Compound; Space group; Case; Functional; Result; expt.
BiSi2O4; C2; -; r²SCAN+rVV10; "density 4.51 g/cc; energy relative to the most stable decomposition products 71 meV atom⁻¹; cohesion energy 5.92 eV atom⁻¹; total DOS at the Fermi energy 0.04 per eV per atom"; -
monoclinic LaCu3Sb2; C2/m; -; r²SCAN+rVV10; "density 7.83 g/cc; energy relative to the most stable decomposition products 28 meV atom⁻¹; cohesion energy 4.24 eV atom⁻¹; total DOS at the Fermi energy 0.26 per eV per atom"; -
orthorhombic BiAlO3; Pna21; -; r²SCAN; heat of formation -2.2 eV atom⁻¹; -
Mg2MnAl3; Cmcm; -; r²SCAN; "largest atom-resolved magnetic moment 3.10 μ_B; saturation magnetic polarisation Js 0.00 T; Fermi-level spin polarization magnitude 0.00 %; min(E_non-FM) − EFM -82 meV per magnetic atom"; -
monoclinic La2Ge2VN5; C2; -; r²SCAN; magnetic moment 0.0 Bohr magnetons per atom; -
rhombohedral NdFeO3; R-3c; -; r²SCAN+U; atomic volume 12 Å³ per atom; NdFeO3 (Pnma): volume = 11.82 Å³/atom (293 K, diffraction)
Ca4HfAs4; Cm; -; r²SCAN; magnetic moment 0.0 Bohr magnetons per atom; -
orthorhombic Ca3RuInP4; P21212; -; r²SCAN; "density 3.74 g/cc; cohesion energy 4.09 eV atom⁻¹; total DOS at the Fermi energy 0.226 per eV per atom"; -
tetragonal Co2Pd3Zn4; I4/mmm; u: 7.3; r²SCAN+Gutzwiller with U = 7.3 eV; "mass enhancement in the Gutzwiller approximation 1.20; single-axis root-mean-square local moment of the most magnetic atom in the Gutzwiller approximation 1.27 μ_B"; -
tetragonal NaBaAlWO6; P4/nmm; -; r²SCAN; B0 180 GPa; -
rhombohedral Sb4Te3; R-3m; -; r²SCAN+rVV10; heat of formation -0.1 eV atom⁻¹; -
monoclinic LiAlB4C4; P21/c; -; diffusion Monte Carlo on cohesion (with LDA's fixed nodes, against r²SCAN); ΔE_coh (DMC − DFT) -0.10 eV atom⁻¹; -
W2FePd; P-1; -; r²SCAN; heat of formation 0.0 eV atom⁻¹; -
orthorhombic V2InSn3; Cmmm; -; r²SCAN; "density 7.27 g/cc; cohesion energy 3.68 eV atom⁻¹; total DOS at the Fermi energy 0.288 per eV per atom"; -
cubic InAl3As4; P-43m; -; r²SCAN; B0 71 GPa; -
monoclinic InRhTiO5; Cc; -; r²SCAN; heat of formation -2.0 eV atom⁻¹; -
monoclinic Gd2Zn2O5; P2/m; -; r²SCAN; "density 7.14 g/cc; energy relative to the most stable decomposition products 105 meV atom⁻¹; cohesion energy 5.49 eV atom⁻¹"; -
monoclinic Cu20Fe2O13; C2; -; r²SCAN+U; "shear modulus 10 GPa; Young's modulus of elasticity 29 GPa"; -
tetragonal BaNiN; P42/mmc; -; GGA-PBEsol; "density 6.48 g/cc; energy relative to the most stable decomposition products 45 meV atom⁻¹; total DOS at the Fermi energy 0.41 per eV per atom"; -
α-Bi2O2(SeO3); -; spin-paired calculation; r²SCAN+rVV10; heat of formation -1.3 eV atom⁻¹; Bi2O2(SeO3) (Aem2): formation enthalpy = -902.5 kJ/mol, or -1.169 eV/atom (298.15 K, determinations scatter widely, none recommended, solution calorimetry)
tetragonal ScCo2Be2; I4/mmm; -; GGA-PBEsol; heat of formation -0.1 eV atom⁻¹; -
K3Mn5Al2O14; Cm; -; r²SCAN+rVV10; magnetic moment 0.0 Bohr magnetons per atom; -
tetragonal FeCoAl4; P4/mmm; -; r²SCAN; heat of formation -0.3 eV atom⁻¹; -
orthorhombic Ca4Ga5As; Amm2; -; r²SCAN; atomic volume 24 Å³ per atom; -
Sc2PtAl; P4/mmm; -; r²SCAN; B0 109 GPa; -
PdHfO4; Cmmm; -; r²SCAN; atomic volume 12 Å³ per atom; -
trigonal Cu2Zn3O4; P-3m1; -; r²SCAN; "density 5.80 g/cc; energy relative to the most stable decomposition products 71 meV atom⁻¹; cohesion energy 3.81 eV atom⁻¹"; -
monoclinic Sr2Y2Se5; C2/m; -; r²SCAN; heat of formation -2.3 eV atom⁻¹; -
triclinic Ge3Se7; P-1; -; r²SCAN+rVV10; magnetic moment 0.0 Bohr magnetons per atom; -
rhombohedral CsFe3V2O10; R3; -; r²SCAN+U; "shear modulus 28 GPa; Young's modulus of elasticity 75 GPa"; -
trigonal Se; P-3m1; -; r²SCAN+rVV10; "density 5.48 g/cc; cohesion energy 2.51 eV atom⁻¹"; "Se (P3121): cohesive energy = 227.2 kJ/mol (sublimation enthalpy at 298 K); Se (grey, P3121): density = 4810 kg/m³"
Li4CoFeS4; P3m1; -; r²SCAN; "shear modulus 14 GPa; Young's modulus of elasticity 39 GPa"; -